{"compound": "Zr2MnIr2CuAl2", "space_group": "P-4m2", "system": "P-4m2 order with 33% unlike pairs", "method": "DFT-r2SCAN", "lattice parameter a [Å]": 4.326, "c [Å]": 6.461, "crystal density [g cm⁻³]": 10.15, "avg. NN distance rNN [Å]": 2.673}
{"compound": "AlNiMg₂", "space_group": "#194", "system": "uniaxial [1-100] strain of +1.5%, laterally clamped", "method": "DFT-r2SCAN", "avg. NN distance rNN [Å]": 2.644, "shortest center-to-vertex distance in the Ni coordination polyhedron [Å]": 2.460, "longest Ni–neighbour distance in the first coordination sphere [Å]": 2.487}
{"compound": "CrS₂", "system": "sheet", "method": "PET-OMat-S (machine-learned potential)", "remark": "not the ground state; without LO-TO splitting", "maximum zone-center phonon frequency (no LO-TO splitting) [cm-1]": 333}
{"compound": "YS₂", "space_group": "#12", "method": "DFT-r2SCAN", "CBM effective mass [m₀]": 0.44}
{"compound": "C40 TaSi2", "space_group": "P6422", "system": "+1.5% biaxial strain in the (0001) plane", "observed": "unstrained TaSi2 (P6422): volume = 14.47 Å³/atom (diffraction)", "method": "CHGNet 0.3.0 (machine-learned potential)", "volume per atom [Å^3/atom]": 15}
{"compound": "Co₄Ge", "space_group": "#15", "system": "nonmagnetic calculation", "method": "DFT (LDA)", "DOS within ~0.2 eV of EF [states/eV per atom]": 2.278}
{"compound": "AuK₂Cs₃As₂", "space_group": "#166", "method": "DD-PBE0", "theoretical VBM–CBM gap [eV]": 1.5}
{"compound": "RuMn₄Nb₅", "space_group": "#123", "method": "DFT (LDA)", "DOS within ~0.2 eV of EF [states/eV per atom]": 0.522}
{"compound": "Fe₃CrTe₄", "space_group": "#215", "method": "PBEsol+DMFT", "maximum PM-phase persistent d-shell moment [μ_B]": 2.146, "largest instantaneous d-shell moment m_inst [μ_B]": 2.577}
{"compound": "La₄Sr₄Sb₃As", "space_group": "#38", "method": "DFT-PBEsol", "theoretical VBM–CBM gap [eV]": 0.0}
{"compound": "Pd₃Ni₂Co", "space_group": "#155", "method": "DFT-PBEsol", "formation energy [eV atom⁻¹]": 0.1}
{"compound": "Ga₆Al₂Y", "space_group": "#191", "method": "DFT-PBEsol", "volume per atom [Å^3/atom]": 18}
{"compound": "AlGa₂N₂P", "space_group": "#186", "system": "uniaxial [1-100] strain of -4.5%, laterally clamped", "method": "r²SCAN+rVV10", "DOS within ~0.4 eV of EF [states/eV per atom]": 0.054, "strain energy per atom [meV per atom]": 21.59, "uniaxial stress (tension positive) [GPa]": -11.18}
{"compound": "Cd₈Ge", "space_group": "#139", "method": "DFT-PBEsol", "bulk modulus [GPa]": 62}
{"compound": "InAlAgLiS₄", "space_group": "#82", "method": "DFT-r2SCAN", "CBM effective mass [m₀]": 0.30}
{"compound": "HgMgSeTe", "space_group": "#25", "system": "keeping the CdHgSeTe lattice", "method": "DFT-r2SCAN", "remark": "without LO-TO splitting", "maximum zone-center phonon frequency (no LO-TO splitting) [cm-1]": 251}